DFT results

1. KClF6 [R-3m]: HSE06 volume per atom 15.8 Å^3/atom
2. Ga1 In3 Mg12 Zn2 [No. 174], +3% isotropic strain within the (10-10) plane: PBEsol volume per atom 21.6 Å^3/atom
3. Nb3 Se10 V1 [No. 6]: rev-vdW-DF2 volume per atom 25.7 Å^3/atom
4. In3 S4 [No. 227]: OFR2 volume per atom 23.8 Å^3/atom [expt.: volume = 22.02 Å³/atom (diffraction)]